At the r2SCAN level, AsCsO8PTa (space group Cm) shows a volume of 17.3 Å³/atom.
According to PBEsol, As4La2Zn (space group P-4m2) has a volume of 23.1 Å³/atom.
In the lab, CeO6Ti2 (C2/c) shows a volume of 12.28 Å³/atom (diffraction). According to r2SCAN, CeO6Ti2 (space group P-31m) has a volume of 12.1 Å³/atom.
According to PET-OMat-S (machine-learned potential), Hf2RePt (space group Cmmm) has a volume of 17.9 Å³/atom.
At the PBEsol level, BeMg3S4 (space group I-42m) shows a volume of 20.2 Å³/atom.
At the r2SCAN level, AsBa2OPZn2 (space group Cm) shows a volume of 22.1 Å³/atom.
Experiment gives GePdTi (P-62m) a volume of 15.52 Å³/atom (293 K, diffraction). According to r2SCAN, GePdTi (space group P6_3mc) has a volume of 16.0 Å³/atom.
According to r2SCAN, Hf4PdRh (space group Cmmm) has a volume of 18.9 Å³/atom.
According to r2SCAN, HgZnSSe (space group Pm) has a volume of 24.2 Å³/atom.
According to HSE06, K2TiBr4I2 (space group C2/m) has a volume of 36.5 Å³/atom.
At the BLYP level, ScZn2Zr (space group P4/mmm) shows a volume of 19.2 Å³/atom.
At the PBEsol level, ordered TaNiGe0.5Si0.5 (space group Pmc2_1) shows a volume of 13.5 Å³/atom.
Experimentally, CuNpRbS3 (Cmcm) has a volume of 24.26 Å³/atom (100 K, diffraction). At the PBEsol level, CuNpRbS3 (space group Cmcm) shows a volume of 23.6 Å³/atom.
According to SevenNet-l3i5 (machine-learned potential), Ti4GaS8 (space group F-43m) has a volume of 19.3 Å³/atom.
At the r2SCAN level, CrV4W (space group P2/m) shows a volume of 13.3 Å³/atom.
According to PET-OMAD-S (machine-learned potential), Ba2PtAl2 (space group R-3m) has a volume of 32.7 Å³/atom.
At the PBEsol+D3 level, ordered RbKCdSn0.5Si0.5 (space group Amm2) shows a volume of 35.1 Å³/atom.
At the HSE06 level, GaIr4MoRh2 (space group P4/mmm) shows a volume of 14.0 Å³/atom.
At the r2SCAN+rVV10 level, chromium thiochloride (CrSCl) (space group P3m1) shows a volume of 19.7 Å³/atom.
According to r2SCAN, MoSi2Ti5 (space group P-4m2) has a volume of 15.2 Å³/atom.
In the lab, CuGeO3 (Pmma) shows a volume of 11.95 Å³/atom (diffraction). At the MACE-MPA-0+D3(BJ) (machine-learned potential) level, copper metagermanate (CuGeO3) (space group C2/m) (remark: not the ground state) shows a volume of 11.9 Å³/atom.
At the SevenNet-l3i5+D3(BJ) (machine-learned potential) level, ordered Cd0.2Hg0.8S0.4Se0.6 (space group I-4m2) shows a volume of 28.0 Å³/atom.
At the optPBE-vdW level, SrLaPd2As2 (space group Imm2) shows a volume of 23.5 Å³/atom.
According to PBEsol, AlCuMg2 (space group P6_3/mmc) has a volume of 17.2 Å³/atom.